Simulation summary

We ran DFT (PBEsol) on Cs2NaIrCl6 in #225 (under uniaxial strain of +1.6% in the [110] direction) and found that its mean atomic volume is 26.8 A^3/atom.

When Bi2Sb4O8Se in P-1 is calculated with DFT (r2SCAN) (remark: doubtful), the directionally averaged hole effective mass (harmonic mean) is 1.543 m₀.

When V3Mo in Cmcm is calculated with hybrid DFT (HSE06) (remark: doubtful: it includes the strain energy of another functional's geometry), the formation enthalpy is -0.08 eV per atom.

When RuAsSe in #14 is calculated with DFT (PBEsol), the calculated smallest valence-to-conduction band gap at the same k-point is 0.980 eV.

When TiTaCu2 in #187 is calculated with DFT (PBEsol) (remark: doubtful), the average electron speed at the Fermi level is 2.580 10⁵ m/s.

We ran PET-OMat-S (machine-learned potential) on Ti5Ir in #123 and found that its B_0 is 124 GPa.

When ZrNbAs in #129 is calculated with DFT (PBEsol) (remark: without LO-TO splitting), the ω_max(Γ) is 281 cm⁻¹.

When In4NP2As in #6 is calculated with DFT (r2SCAN), the mean atomic volume is 23.4 A^3/atom.

When CoPdAs in F-43m (on the lattice of RuPdAs) is calculated with r²SCAN+rVV10, the magnetic moment per atom is 0.42 μ_B/atom.

We ran DFT-LDA on chalcopyrite MgSiN2 in I-42d and found that its calculated E_g is 3.36 eV. In the lab, MgSiN2 (wurtzite-type superstructure, orthorhombic, Pna21) shows a band gap of 5.6 eV (powder, X-ray absorption and emission spectroscopy).

When ScSb3Se4TeS in #6 is calculated with MACE-MPA-0+D3(BJ) (machine-learned potential), the Voigt–Reuss–Hill shear modulus is 17.56 GPa, the Hill-averaged Young's modulus is 45.21 GPa, the maximum zone-centre phonon frequency ω_max of the modelled cell is 240.8 cm⁻¹, the alloy formation enthalpy from the Pm parent compounds ScSb3Se4Te2 and ScSb3Se4S2 is 14.98 meV/atom and the polycrystalline Poisson's ratio ν (Hill average) is 0.287.

We ran r²SCAN+SOC on TaTiWMo in #99 and found that its formation enthalpy is -0.04 eV per atom.

When B5N4Sb in I-4 is calculated with HSE12s, the calculated E_g is 3.58 eV.

We ran hybrid DFT (HSE06) on CaZr2SeO8 in #65 (at the lattice parameters of CaZr2TeO8) and found that its lowest optical phonon frequency at Γ (imaginary shown as negative) is 79.66 cm⁻¹.

When Rb2PdF6 in P-3m1 (at 5 GPa) is calculated with DFT (r2SCAN), the total (electronic + ionic) dielectric constant is 4.6.

We ran PET-OMAD-S (machine-learned potential) on Sc5GaN6 in #47 and found that its lowest optical phonon frequency at Γ (imaginary shown as negative) is 94.39 cm⁻¹.

We ran hybrid DFT (HSE06) on CaB2S4 in Cccm and found that its calculated smallest valence-to-conduction band gap at the same k-point is 3.315 eV.

When CdBiO2I in I4mm is calculated with DSH, the photon energy at which the absorption coefficient reaches 10 μm⁻¹ is 3.478 eV, the spectral reflectance at 589 nm is 17.99 %, the 589 nm refractive index is 2.473, the Im(ñ) at 589 nm is 0.000, the 193 nm refractive index is 2.311 and the Im(ñ) at 193 nm is 1.313.

When Lu3C2 in #164 is calculated with DFT (PBEsol), the elastic stiffness c33 is 80.50 GPa, the elastic stiffness c44 is 14.56 GPa, the polycrystalline Poisson's ratio ν (Hill average) is 0.258, the longitudinal sound velocity v_l (polycrystalline) is 3.316 km s⁻¹, the polycrystalline transverse sound velocity is 1.894 km s⁻¹ and the Θ_D (elastic) is 238.1 K.

When NbReSe2Te2 in #156 is calculated with vdW-DF, the mean atomic volume is 26.9 A^3/atom.

When Ca4PTe2Cl in #139 is calculated with hybrid DFT (HSE06), the calculated E_g is 2.54 eV.

We ran DFT (PBEsol) on Ga4AsPSb2 in #82 (under uniaxial strain of +1.5% in the [100] direction) (remark: without LO-TO splitting) and found that its ω_max(Γ) is 337 cm⁻¹.

We ran evGW@r²SCAN on ordered Ge0.25Si0.75 in #63 ((001) in-plane biaxial strain of -2.25%, no out-of-plane cell relaxation) and found that its calculated E_g is 0.85 eV.

We ran hybrid DFT (HSE06) on Cu2CoCrO4 in #12 and found that its calculated E_g is 2.63 eV.

When Si3Ge5 in Amm2 is calculated with PET-OMat-S (machine-learned potential), the lowest optical phonon frequency at Γ (imaginary shown as negative) is 65.84 cm⁻¹.

When ZnCd2HgSe4 in #8 is calculated with sX-LDA, the calculated E_g is 1.07 eV.

We ran DFT (r2SCAN) on CsSbTe2 in #160 (remark: doubtful) and found that its directionally averaged hole effective mass (harmonic mean) is 1.420 m₀.

We ran DFT (PBEsol) on La2YAlO6 in #148 and found that its mean long-wavelength refractive index is 2.187 and its n_e − n_o is -0.108.

When Ti2NiAu in #99 is calculated with HSEsol, the lowest optical phonon frequency at Γ (imaginary shown as negative) is 134.4 cm⁻¹.

When HgZn2S2Te in P3m1 is calculated with HISS, the calculated E_g is 0.40 eV.

When ScNbIn in I4mm is calculated with PET-OMat-S (machine-learned potential) (remark: doubtful: the cell is unstable against strain in DFT), the elastic stiffness c11 is 87.22 GPa, the elastic stiffness c12 is 111.0 GPa, the elastic stiffness c13 is 86.14 GPa, the elastic stiffness c33 is 95.64 GPa and the elastic stiffness c44 is 82.16 GPa.

When Mg2ScPd2 in C2/m is calculated with hybrid DFT (HSE06), the mean atomic volume is 17.7 A^3/atom.